* Be2Mg3Se2Te3 (R3m), +2% biaxial strain in the (0001) plane: r2SCAN+rVV10 m_e* 0.26 m0
* MnFeNi2 (Pmmm): DFT (PBEsol) (remark: not the ground state) theoretical E_gap 0.0 eV
* Ca2Ta2O7 (Fd-3m), +1% biaxial strain in the (001) plane: DFT (PBEsol) hole conductivity effective mass (directional harmonic mean) 1.616 m0, strain energy per atom 2.158 meV atom⁻¹, average in-plane stress (tensile positive) 2.948 GPa
* Ba3Ga4Ge2 (C2/m, No. 12), biaxially strained by -1.5% in the (001) plane: DFT (PBEsol) volume 27 Å³ per atom
* NiAs-type palladium monotelluride: DFT (PBEsol) electronic DOS in a window of about ±0.2 eV centered on the Fermi energy 0.494 states/eV per atom, ⟨v_F⟩ 6.050 10⁵ m/s
* ZrAlFe2Ir2Ga2 (P-4m2, No. 115): MACE-MPA-0 (machine-learned potential) volume 14 Å³ per atom
* V2PdCu (P4/mmm, No. 123), shear strain of +3% between the [001] and [110] directions: DFT (PBEsol) electronic DOS in a window of about ±0.2 eV centered on the Fermi energy 0.980 states/eV per atom, ⟨v_F⟩ 3.120 10⁵ m/s, strain energy per atom 4.502 meV atom⁻¹, shear stress 3.710 GPa
* B3Al5As3Bi5 (R3m, No. 160): r2SCAN meta-GGA electronic DOS in a window of about ±0.4 eV centered on the Fermi energy 0.088 states/eV per atom
* HfCoNiSi2 (Cccm, No. 66), biaxially strained by +2.4% in the (001) plane: MACE-MPA-0 (machine-learned potential) volume 14 Å³ per atom
* ordered Si0.5Ge0.5O2 (P2_1/c, No. 14): MACE-MPA-0 (machine-learned potential) formation energy from the elements -2.3 eV per atom
* ScIn2S4 (Imma), +4.5% shear strain between [100] and [001]: MACE-MPA-0 (machine-learned potential) strain energy per atom 2.801 meV atom⁻¹, shear stress 0.843 GPa
* U3As4 (I-43d, No. 220): DFT (PBEsol) net magnetic moment μ 0.8 μB/atom [lab value: net moment 0.793 μB/atom (at 4 K, from the magnetisation, on a single crystal)]